Computed values

## Ruddlesden-Popper La2CoO4 [I4/mmm]
r²SCAN results
volume: 13.6 Å³ per atom
experimental value: La2CoO4 (Cmce): volume = 13.50 Å³/atom (diffraction)

## ErMn6Sn6 [P6/mmm]
r²SCAN results
volume: 19.2 Å³ per atom

## B2 FeCo [Pm-3m], (110) surface
PET-MAD, on structures that it relaxed and DFT didn't results
remark: on (110), with the saddle 0.95 eV below the gas
barrier to splitting gaseous N2 by a learned potential, which relaxed the structures: 0.00 eV

## Sr2Ag6In [P-3m1]
GGA-PBEsol results
energy of formation: -0.22 eV per atom

## Sr2CeIrO6 [P21/c]
r2SCANh results
net moment: 0.10 μB per atom

## ScNbSi [Pnma]
r²SCAN results
energy of formation: -0.64 eV per atom

## ZrSnTe4 [Cmc21], temperature: 300, doping: 20
scattering in proportion to the density of states in r2SCAN with spin-orbit coupling results
Seebeck coefficient with 10²⁰ electrons per cm³ at 300 K, with scattering in proportion to the density of states: -57 μV/K
Seebeck coefficient with 10²⁰ holes per cm³ at 300 K, with scattering in proportion to the density of states: 23 μV/K

## thallium bismuth telluride [R-3m]
r²SCAN results
net moment: 0.00 μB per atom

## MgNbN2 [P63/mmc], V_N (q = 0), N-rich limit
r²SCAN results
defect formation energy: 2.78 eV

## Rh4SnSb3 [Pm]
r²SCAN results
bulk modulus: 147 GPa

## KLaPdO3 [C2/m]
r²SCAN results
bulk modulus: 78 GPa

## calcium fluoride [Pnma], Mg_i
the study of a defect (r2SCAN, against HSE06's band edges) results
defect's formation energy in mid-gap, under the growth that favours it: 0.14 eV
interstitial's formation energy in mid-gap, from its element: 0.14 eV

## CaGa4O7 [C2/c]
HSE06 results
complexity factor of the electrons in HSE06: 1
electron mass in HSE06, in the lightest direction: 0.37 mₑ
electron mass in HSE06, in the heaviest direction: 0.39 mₑ
least vertical distance from the electrons' band to the next, near its edge, in HSE06: 2.85 eV
assured complexity factor of the electrons in HSE06: 1
assured density-of-states mass of the electrons in HSE06: 0.38 mₑ

## Mg2In2Se5 [P-3m1]
the single-layer tool (HSE06, on r2SCAN+rVV10's structure) results
band gap of a free layer in HSE06: 1.78 eV

## Cu3Au4In [I4/mmm], (116)-oriented surface
r²SCAN results
surface energy: 0.99 J/m²

## Pt5S4 [P21/c]
r²SCAN results
energy of formation: -0.41 eV per atom

## UCoNi [Imma], (011)-oriented surface
r²SCAN results
surface energy: 1.98 J/m²

## Ta7S12 [P-31m]
r2SCAN+rVV10 results
calculated band gap: 0.00 eV

## Zr6CN5 [C2/m], V_N (q = 0), N-rich limit
r²SCAN results
defect formation energy: 3.49 eV

## ordered In0.5Ga0.5Sb [I-42d]
r²SCAN results
shear modulus: 28 GPa
Young's modulus: 70 GPa

## MgHf5N6 [C2/m], V_N (q = 0)
r2SCAN with the RPA's correction results
energy of a vacancy of the most electronegative element with the RPA's correction: 3.89 eV

## LaAsO3 [P21/m]
G0W0 from r2SCAN results
calculated band gap by G0W0: 4.88 eV

## Tb2Co2Ni15 [R-3m]
r²SCAN results
shear modulus: 89 GPa
Young's modulus: 228 GPa

## ZrTaTc2 [Fm-3m], (211)-oriented surface
r²SCAN results
surface energy: 2.92 J/m²